Simulation summary

monoclinic CoAuNi2Si4 in Pm, no. 6 was studied in PBEsol, where its enthalpy of formation equals -0.43 eV atom⁻¹.

hexagonal Tb3GeCoSe7 in P6_3, no. 173 was studied in PBE, where its enthalpy of formation equals -1.48 eV atom⁻¹.

Within PBE+D3(BJ), CdInS2Br in C2/m (remark: doubtful: it includes the strain energy of another functional's geometry) is found to have an enthalpy of formation of -0.76 eV atom⁻¹.

Within LDA, Ti2NiAl5 in P2 (remark: doubtful: it includes the strain energy of another functional's geometry) is found to have an enthalpy of formation of -0.24 eV atom⁻¹.

tetragonal CuMnSb in I-4m2, no. 119 was studied in SevenNet-0 (machine-learned potential), where its enthalpy of formation equals 0.07 eV atom⁻¹.

trigonal TiWC in P3m1, no. 156 was studied in PET-OMat-S (machine-learned potential), where its enthalpy of formation equals -0.50 eV atom⁻¹.

Within LDA, TiRuCoNi in F-43m (remark: doubtful: it includes the strain energy of another functional's geometry) is found to have an enthalpy of formation of -0.16 eV atom⁻¹.

Within PET-MAD-S 1.6 (machine-learned potential), rhombohedral InTiCN in R3m, no. 160 is found to have an enthalpy of formation of -0.29 eV atom⁻¹.

Within r2SCAN+rVV10, SiGe5C2 in P3m1 is found to have an enthalpy of formation of 1.01 eV atom⁻¹.

Within PBE+D3(BJ), hexagonal AuGaSeTe in P-6m2, no. 187 is found to have an enthalpy of formation of 0.02 eV atom⁻¹.

SiGe in P63/mmc was studied in r2SCAN (remark: doubtful: it includes the strain energy of another functional's geometry), where its enthalpy of formation equals 0.47 eV atom⁻¹.

rhombohedral InAl4N5 in R3m, no. 160 was studied in SevenNet-0 (machine-learned potential), where its enthalpy of formation equals -1.06 eV atom⁻¹.

orthorhombic niobia in Pmmn, no. 59 was studied in PBE, where its enthalpy of formation equals -2.71 eV atom⁻¹. In the lab, Nb2O5 (monoclinic) shows a formation enthalpy of -1897 kJ/mol, or -2.809 eV/atom (298 K).

Within LDA, monoclinic TaMo2GeSi5 in Cm, no. 8 (remark: doubtful: it includes the strain energy of another functional's geometry) is found to have an enthalpy of formation of -0.47 eV atom⁻¹.

Within r2SCAN, cubic Cu3Pt in Fm-3m, no. 225 is found to have an enthalpy of formation of -0.11 eV atom⁻¹. In the lab, Cu3Pt (Pm-3m) shows a formation enthalpy of -43.19 kJ/mol (powder, direct synthesis calorimetry).

Within PET-MAD-S 1.6 (machine-learned potential), WMoS2Se2 in P3m1 (remark: doubtful: it includes the strain energy of another functional's geometry) is found to have an enthalpy of formation of -0.80 eV atom⁻¹.